## NbW2Mo (0 1 0) [Cmm2], 9.0 Å film
DFT (PBEsol) results
calculated VBM–CBM gap: 0.0 eV

## alpha-PtO2 [P-3m1], sheet, 1 layer
DFT (LDA) results
calculated VBM–CBM gap: 1.6 eV
observed: PtO2 (P-3m1): band gap = 1.3 eV (film, optical)

## Bi3SbSe2Te4 [Pm], two-dimensional (2D) nanosheet, 1 layer
HSE06@PBE results
calculated VBM–CBM gap: 1.3 eV

## ferroelectric orthorhombic ZrO2 (1 0 0), 10.5 Å film
DFT (PBEsol) results
calculated VBM–CBM gap: 3.5 eV
observed: bulk ZrO2 (monoclinic, P21/c): band gap = 5.83 eV (direct)

## B2 AuMg [Pm-3m]
DFT (PBEsol) results
calculated VBM–CBM gap: 0.0 eV

## SrHfO3 [P4/mbm]
DFT (PBE) results
calculated VBM–CBM gap: 3.7 eV
observed: SrHfO3 (cubic perovskite, Pm-3m): band gap = 6.1 eV

## Bi2Sb2Se3Te3 [Pm], two-dimensional (2D) nanosheet, 2 layers
r2SCAN+D3(BJ) results
calculated VBM–CBM gap: 0.5 eV

## HfTaNbC3 (1 1 0) [I4mm], 9.1 Å film
PW91 results
calculated VBM–CBM gap: 0.0 eV

## PtF4 [Fdd2]
DFT (PBEsol) results
calculated VBM–CBM gap: 1.3 eV

## h-MgO (0001) [P63/mmc], 6.3 Å film
DFT (r2SCAN) results
calculated VBM–CBM gap: 3.9 eV
observed: bulk MgO (Fm-3m): band gap = 7.8 eV (direct)

## HfZrO4 [I41/a]
PBE0 results
calculated VBM–CBM gap: 6.8 eV

## K2MgZnF6 [Fm-3m]
hybrid DFT (HSE06) results
calculated VBM–CBM gap: 7.9 eV

## Sn2GeSiO8 [Pmmm]
DFT (r2SCAN) results
calculated VBM–CBM gap: 1.8 eV

## CoFe (1 0 0) [Cmmm], 6.9 Å film
DFT (PBEsol) results
calculated VBM–CBM gap: 0.0 eV
observed: bulk CoFe (phase not stated): band gap = 0 eV (metallic, no gap)

## CSi3 (11-20) [R3m], 8.3 Å film
DFT (PBEsol) results
calculated VBM–CBM gap: 0.0 eV

## CuAu-ordered Al0.5Ga0.5N
DFT (PBE) results
calculated VBM–CBM gap: 2.6 eV

## LiAsSe2 (1 1 0) [C2/m], 5.4 Å film
HSE06+D3(BJ) results
calculated VBM–CBM gap: 0.7 eV
observed: bulk LiAsSe2 (Cc): band gap = 1.06 eV (powder)

## ordered Sn0.5Ge0.5Se2 [C2/m], two-dimensional (2D) nanosheet, 2 layers
HSEsol results
calculated VBM–CBM gap: 0.7 eV

## MgZnSe2 [P3m1], (11-20) surface, 8.2 Å film
DFT (PBEsol) results
calculated VBM–CBM gap: 2.4 eV

## ordered SnS0.5Se0.5 (11-20) [R-3m], 8.3 Å film
HSE06@PBE results
calculated VBM–CBM gap: 1.2 eV

## ordered Bi2S1.5Te1.5 [C2/m]
r2SCAN+D4 results
calculated VBM–CBM gap: 0.4 eV
observed: Bi2S1.5Te1.5 (alloy, R-3m): band gap = 0.2 eV (ARPES at 10-80 K)

## Ti3Ta3Ru4Cu2 (10-10) [P-3m1], 11.4 Å film
DFT (PBEsol) results
calculated VBM–CBM gap: 0.0 eV

## AlPO4 (0 0 1) [P21], 9.0 Å film
hybrid DFT (HSE06) results
calculated VBM–CBM gap: 5.4 eV
observed: bulk AlPO4 (phase not stated): optical gap = 8.1 eV

## LaCuOSe (1 0 0) [P4/nmm], 8.0 Å film
PBE+U+D3 results
calculated VBM–CBM gap: 1.7 eV
observed: bulk LaCuOSe (tetragonal, P4/nmm): band gap = 2.82 eV (direct)